Simulation summary

ZrNb5 in P2/m by GGA-PBEsol → density of states within about 0.2 eV of the Fermi level 1.505 states/eV per atom
Co3Ni5Si8 in Pm, -1% uniaxial strain parallel to [001] by SevenNet-l3i5 (machine-learned potential) → volume 12 Å³/atom
AgZn in R-3m, on the lattice of CuZn by GGA-PBEsol → density of states within about 0.2 eV of the Fermi level 0.238 states/eV per atom, mean Fermi velocity 12.63 10⁵ m/s
HfSnTe4 in I-4 by GGA-PBE (remark: doubtful: the gap is so narrow that the bands may be inverted) → mean electron mass 0.61 m_e
zinc-blende AlAs, (001)-plane biaxial strain: -2% by GGA-PBE → lowest optical phonon at the zone centre (negative if imaginary) 352.7 cm⁻¹, mean electronic relative permittivity 9.432; vs experimental value: unstrained AlAs (sphalerite, F-43m): electronic permittivity = 8.16 (extrapolated to high frequency)
zinc-blende SiC by PET-OMat-S (machine-learned potential) → volume 10 Å³/atom; vs experimental value: volume = 10.35 Å³/atom (diffraction)
CsAgF3 in I4/mcm, -3.6% biaxial strain in the (100) plane, other dimensions held by r²SCAN → mean distance to the nearest neighbour 2.295 Å, shortest distance from Ag to its first shell of neighbours 2.104 Å, longest distance from Ag to its first shell of neighbours 2.113 Å
CdCo6Ge6 in P6/mmm by MACE-MPA-0 (machine-learned potential) → energy of formation -0.1 eV/atom
GeBi2Te4, freestanding sheet by GGA-PBEsol → mean distance to the nearest neighbour 3.001 Å, height between the outermost atoms 11.13 Å, lattice constant a 4.262 Å, mean distance from the Bi site to its 6 nearest neighbours 3.129 Å
normal spinel Mg2SnO4 in Fd-3m by HSE06@PBE → computed band gap 3.7 eV
BaCl2 in P-62m, -1% uniaxial strain parallel to [11-20] by SevenNet-l3i5+D3(BJ) (machine-learned potential) → volume 29 Å³/atom; vs experimental value: unstrained BaCl2 (Fm-3m): volume = 32.95 Å³/atom (diffraction)
SrLaSn2O6 in R32 by SevenNet-l3i5 (machine-learned potential) → volume 15 Å³/atom
VNbO4 in I-4m2 by SCAN → net moment 0.3 μB/atom
In2AlGaMg2O8 in Pm, +3% uniaxial strain along [001] by GGA-PBE → lattice constant a 5.774 Å, lattice constant b 3.316 Å, lattice constant c 8.972 Å, density 4.997 g/cm³, mean distance to the nearest neighbour 1.990 Å, shortest distance from In to its first shell of neighbours 2.208 Å
MnPbO3 in R3c by GGA-PBEsol (remark: not the ground state) → net moment 0.6 μB/atom
TaNb5N6 in Pmm2 by GGA-PBE → longest distance from Ta to its first shell of neighbours 2.229 Å
Ga3Sb2As in Imm2 by GGA-PBEsol → computed band gap 0.0 eV
In2AlSb3 in I-4m2, -0.5% biaxial strain in the (001) plane by HSE06@PBE → computed band gap 0.8 eV
Mg3MnZn2O6 in P3m1, P3m1-type order, 0% pairs of dissimilar atoms by GGA-PBEsol → density of states within about 0.4 eV of the Fermi level 0.046 states/eV per atom, spin polarisation near the Fermi level 66.90 %, largest spin moment on one atom 3.819 μB, energy relative to the P3m1 order with 25% unlike pairs -0.658 meV/atom
MnFe2Co in Pmmm by MACE-MPA-0 (machine-learned potential) → lowest optical phonon at the zone centre (negative if imaginary) 127.0 cm⁻¹
Ga2CS in R3m, -1% uniaxial strain along [0001] by GGA-PBE (remark: doubtful) → static permittivity 13
InGaO3 in R32, -2.4% biaxial strain in the (0001) plane by GGA-PBE → volume 11 Å³/atom; vs experimental value: unstrained InGaO3 (P63/mmc): volume = 11.42 Å³/atom (diffraction)
Ga5BN6 in R3 by MACE-MPA-0+D3(BJ) (machine-learned potential) → elastic constant C44 83.54 GPa, Poisson's ratio (Hill average) 0.257, Vickers hardness (empirical estimate) 15.45 GPa, longitudinal speed of sound in a polycrystal 7.223 km/s, transverse speed of sound in a polycrystal 4.130 km/s, elastic Debye temperature 629.3 K
GdHf2Ge2 in I4/mmm by GGA-PBE → energy of formation -0.6 eV/atom
Ca2MoFeSi2 in P-4m2 by SevenNet-0 (machine-learned potential) → bulk modulus 43 GPa
SiGe in Pmma, under +5.4% shear between [010] and [100] by GGA-PBEsol → lowest optical phonon at the zone centre (negative if imaginary) 92.62 cm⁻¹
HgZnTe2 in P63mc by GGA-PBEsol → bulk modulus 45 GPa
MnFe2 in C2/m by SCAN → density of states within about 0.4 eV of the Fermi level 0.776 states/eV per atom, largest spin moment on one atom 2.269 μB
cubic SrF2 in Fm-3m, -2.25% biaxial strain in the (001) plane, other dimensions held by GGA-PBEsol → energy relative to the unstrained cell 10.52 meV/atom, mean in-plane stress, positive in tension -4.322 GPa
TiVO4 in P-421m, +1.5% uniaxial strain parallel to [110] by SevenNet-l3i5 (machine-learned potential) → energy relative to the unstrained cell 2.086 meV/atom, uniaxial stress, positive in tension 3.938 GPa
CaCuAlSb2 in P3m1 by vdW-DF-C09 → computed band gap 0.0 eV
Ba2AlNbO6 in P4/mmm by MACE-MPA-0 (machine-learned potential) → elastic constant C44 107.4 GPa